First-principles data

Within MS-PBEl, Ba<sub>2</sub>RhIr<sub>3</sub>Sn<sub>4</sub> [P-4m2, tetragonal] is found to have a density of electronic states g(E) within roughly 0.4 eV on either side of the Fermi level of 0.633 states/eV per atom.
Within TASK, a (001)-oriented surface of barium chromate (BaCrO<sub>4</sub>) [Cmcm, orthorhombic] (slab thickness = 15.9 Å) is found to have a valence band maximum below the vacuum level of 7.1 eV.
Within optPBE-vdW, LaLu<sub>5</sub>IrTe<sub>2</sub> [Amm2, orthorhombic] (remark: doubtful: the cell and its end members may not have kept one structure) is found to have a mixing enthalpy with respect to P-62m La<sub>6</sub>IrTe<sub>2</sub> and P-62m Lu<sub>6</sub>IrTe<sub>2</sub> of 50.75 meV per atom.
Within HSE06, B1 gallium arsenide is found to have an average volume per atom of 19 Å3/atom. In experiments on GaAs (F-43m), the volume is 22.59 Å³/atom (diffraction).
Within HSE06, a neutral vacant oxygen site (Va<sub>O</sub>) in Cd<sub>2</sub>OS [P3m1, trigonal] (relative to the pure elements, supercell of 36 atoms) (remark: doubtful: it includes the strain energy of another functional's geometry) is found to have an energy of formation of 2.5 eV.
Within HSE06, a (11-20)-oriented surface of IrCo<sub>2</sub>NiGa<sub>4</sub> [R-3m, rhombohedral] (slab thickness = 10.3 Å) (remark: doubtful: it includes the strain energy of another functional's geometry) is found to have a surface formation energy of 1.3 J m-2.
Within TM, beryllium replacing antimony (Be<sub>Sb</sub>) (6-fold site) in Sb<sub>4</sub>Te<sub>3</sub> [R-3m, rhombohedral] (1 of 16 replaced) is found to have a substitution energy of 0.2 eV.
Oxygen replacing nitrogen (O<sub>N</sub>) (site 4 of 4) in Hf<sub>5</sub>TiN<sub>6</sub> [P2/m, monoclinic] (1 of 12 replaced) was studied in PBEsol+DMFT, where its largest long-lived d-shell local moment in the paramagnetic state equals 0.147 μB and its maximum instantaneous local moment of a d shell equals 1.461 μB.
Within HSE06, a (11-20)-oriented surface of MgTi<sub>2</sub>C [R3m, rhombohedral] (slab thickness = 6.1 Å) is found to have a workfunction of 3.3 eV.
Cu7Al [R-3m] was studied in PET-OMat-S (machine-learned potential), where its average volume per atom equals 12 Å3/atom.
A neutral Pd vacancy (site 3 of 3) in La2Pd4Ga3Al [P-4m2] (30-atom cell) was studied in optB88-vdW, where its density of electronic states g(E) within roughly 0.4 eV on either side of the Fermi level equals 0.695 states/eV per atom.
Within HSE06, a (100)-oriented surface of Cs<sub>2</sub>NiCl<sub>5</sub> [I4mm, tetragonal] (slab thickness = 10.8 Å) is found to have an average nearest-neighbour interatomic distance of 2.560 Å, a film thickness t from the outermost nuclear positions of 10.33 Å and a smallest interatomic separation of 2.198 Å.
Within MACE-MPA-0 (machine-learned potential), BaCa<sub>2</sub>MgSnSiO<sub>8</sub> [P3, trigonal] is found to have an enthalpy of formation of -2.7 eV atom⁻¹.
A (100)-oriented surface of calcium metagermanate perovskite [Pnma, orthorhombic] (slab thickness = 5.3 Å) was studied in r2SCAN+rVV10, where its valence band maximum below the vacuum level equals 5.5 eV.
A (001)-oriented surface of ZrCoGe [Pnma, orthorhombic] (slab thickness = 3.6 Å) was studied in HSE06 (remark: doubtful: it includes the strain energy of another functional's geometry), where its surface formation energy equals 2.4 J m-2.
Antimony replacing sulfur (Sb<sub>S</sub>) (site 7 of 8) in TiSn<sub>3</sub>S<sub>8</sub> [P3m1, trigonal] (1 of 24 replaced) was studied in r2SCAN+rVV10 (remark: doubtful: the moment doesn't fit the electron count, so bands are partly filled on this k-mesh), where its net spin magnetization integrated over the cell equals 0.750 μB and its largest atomic spin magnetic moment equals 0.213 μB.
Within HSE06, aluminum replacing zinc (Al<sub>Zn</sub>) (site 2 of 4) in HgZn<sub>2</sub>SSe<sub>2</sub> [Pm, monoclinic] (1 of 8 replaced) is found to have a calculated largest energy gap near the Fermi level of 0.974 eV and a calculated energy of the lowest unoccupied state relative to the highest occupied state of 0.000 eV.
Within SCAN+rVV10, MgHgZn<sub>2</sub>Te<sub>4</sub> [P3m1, trigonal] is found to have an electron band mass of 0.07 m_0.
ordered Sn<sub>0.375</sub>Si<sub>0.625</sub> [P3m1, trigonal] was studied in PET-MAD-S 1.6 (machine-learned potential), where its enthalpy of formation equals 0.2 eV atom⁻¹.
Within HSE06, a (001)-oriented surface of nickel metasilicate (NiSiO<sub>3</sub>) [C2/c, monoclinic] (slab thickness = 7.3 Å) (remark: doubtful: the cells may differ in a second way, such as a distortion that only some of them made, so their differences needn't come from the stated change) is found to have a valence band maximum below the vacuum level of 7.3 eV.
A neutral Al antisite on the Sm site in Al2 Sm1 Zn2 [I4/mmm] (25 atoms per supercell, pure elements as reference) was studied in PBEsol (remark: not the ground state), where its energy of formation equals 3.1 eV.
KLiPdCl6 [P312] was studied in HISS (remark: doubtful), where its electron band mass equals 4.70 m_0.
A neutral H vacancy in CoC6N6H3 [P-31m] (32-atom cell, from the pure elements) was studied in r2SCAN, where its energy of formation equals 3.7 eV.
Within r2SCAN+D3(BJ), ordered ZrSe<sub>0.5</sub>Te<sub>1.5</sub> [Pm, monoclinic] is found to have a lattice parameter a of 6.656 Å, a b lattice parameter of 3.932 Å, a unit cell dimension c of 6.809 Å, a ρ<sub>calc</sub> of 6.004 g/cm³, an average nearest-neighbour interatomic distance of 2.794 Å and a lattice parameter β (conventional cell) of 90.31 deg.